Experiment gives unstrained Cu2ZnGeSe4 (I-4) a band gap of 1.38 eV (powder, diffuse reflectance).
Q: What does HSE06 give for stannite Cu2ZnGeSe4 (I-42m) (-2% biaxial strain in the (001) plane)?
A: The calculated E$_g$ (direct) is 0.935 eV, the energy relative to the unstrained structure is 4.683 meV/atom and the mean in-plane stress σ$_∥$ (positive = tensile) is -1.725 GPa.

In experiments on InSbSe3 (Pnma), the band gap is 0.92 eV (optical measurement).
Q: What does r²SCAN+D3(BJ) give for InSbSe$_3$ (Cmc2$_1$, No. 36)?
A: The calculated E$_g$ (direct) is 1.149 eV.

Task: estimate the r2SCAN result for Li$_6$PO$_5$Br (F-43m, No. 216) (lattice parameters set to Li$_6$PO$_5$Cl values).
Answer: calculated E$_g$ (direct) 6.306 eV

Q: What does LDA give for Ca$_2$Y$_2$AgAuTe$_6$ (Amm2, No. 38) (+2% (001) biaxial strain, out-of-plane dimension fixed)?
A: The calculated E$_g$ (direct) is 0.859 eV.

Q: What does HSE06 give for HfSnPt$_2$Se$_8$ (P2/m, No. 10)?
A: The calculated E$_g$ (direct) is 1.373 eV.

In experiments on unstrained CsMgCl3 (P63/mmc), the band gap is 8.5 eV.
Task: estimate the MN12-SX result for CsMgCl3 (Pm-3m) (on the lattice of CsCdCl3).
Answer: calculated E$_g$ (direct) 5.621 eV

In the lab, unstrained InS (orthorhombic, Pnnm) shows a smallest direct gap of 2.58 eV (single crystal, 10 K, optical absorption).
Task: estimate the HSEsol result for InS (R3m) (-1.2% biaxial strain in the (0001) plane).
Answer: calculated E$_g$ (direct) 1.805 eV

Q: What does HSE06 give for Be$_2$ZnSe$_3$ (Cc, No. 9)?
A: The calculated E$_g$ (direct) is 3.860 eV.

Q: What does DD-r²SCANH give for GaVO4 (Cmcm) (on the lattice of AlVO4)?
A: The calculated E$_g$ (direct) is 5.795 eV.

Experimentally, unstrained NaNbO3 (Pbcm) has a smallest direct gap of 4.45 eV (295 K, spectroscopic ellipsometry).
Q: What does PBE0 give for ilmenite sodium metaniobate ((0001) plane strained biaxially by +2%)?
A: The calculated E$_g$ (direct) is 6.279 eV.

Task: estimate the OFR2 result for Rb3Ag3Sb2 (R-3m) (on the lattice of Cs3Ag3Sb2).
Answer: calculated E$_g$ (direct) 1.440 eV

As measured, unstrained GeO2 (rutile, P42/mnm) has a band gap of 4.68 eV.
Q: What does HSE06 give for α-cristobalite GeO2 (P41212) (+2.25% uniaxial strain along [100], other dimensions held)?
A: The calculated E$_g$ (direct) is 5.525 eV.